At the r2SCAN level, In (space group Fm-3m) shows a volume of 26.4 Å³/atom. As measured, In (I4/mmm) has a volume of 26.14 Å³/atom (diffraction).
According to r2SCAN, hcp gold has a volume of 17.6 Å³/atom. In experiments on it, the volume is 17.77 Å³/atom (diffraction).
According to PBEsol, MnMoP2 (space group P-6m2) (under 3 GPa) has a volume of 12.9 Å³/atom.
At the PBE level, Au4In7Bi (space group Amm2) (+0.8% equibiaxial strain in (100)) shows a volume of 25.6 Å³/atom.
At the PET-OMat-S (machine-learned potential) level, AlBNP (space group Pmm2) (remark: doubtful: it relaxed to a cell whose proportions differ from the given one's by over 8%) shows a volume of 11.4 Å³/atom.
According to rSCAN, rock-salt cadmium(II) telluride (space group Fm-3m) (-3% equibiaxial strain in (001)) has a volume of 27.3 Å³/atom. When unstrained CdTe (F-43m) is measured, the volume is 34.01 Å³/atom (diffraction).
At the r2SCAN level, Ta2Ir3Pt3B2 (space group P4mm) shows a volume of 14.8 Å³/atom.
According to SevenNet-0 (machine-learned potential), CdZnSnO4 (space group Pmma) (-1.6% equibiaxial strain in (001)) has a volume of 13.2 Å³/atom.
At the PBE+U level, GdAlO3 perovskite (space group Pnma) shows a volume of 10.7 Å³/atom. In the lab, it shows a volume of 10.38 Å³/atom (295 K, diffraction).
According to PBE+D3(BJ), Lu2Bi2AsCl (space group P3m1) has a volume of 27.5 Å³/atom.
At the r2SCAN level, Ti3Pt3GeSi2 (space group P-62m) (+2% equibiaxial strain in (0001)) shows a volume of 15.5 Å³/atom.
At the PBEsol level, Sr2AlFeO6 (space group P4/mmm) shows a volume of 10.8 Å³/atom.
At the PBE level, CsCl-type TaRu shows a volume of 16.0 Å³/atom. Measurements on it find a volume of 16.19 Å³/atom (diffraction).
According to Stillinger-Weber (force field), CdZn4SSe4 (space group Imm2) has a volume of 23.1 Å³/atom.
According to MACE-MPA-0+D3(BJ) (machine-learned potential), ZnAl2SiO6 (space group P-3m1) (at 4.5 GPa) has a volume of 9.8 Å³/atom.
According to MACE-MPA-0 (machine-learned potential), LiAgO (space group F-43m) has a volume of 13.5 Å³/atom.